Calculated properties

1. BeZn2Se3 (Imm2), in the BeZn2S3 lattice: BLYP+U (remark: without LO-TO splitting) ω_max(Γ) 551 1/cm; vs observed: unstrained BeZn2Se3 (alloy, F-43m): highest zone-centre phonon = 466 cm⁻¹ (Raman backscattering)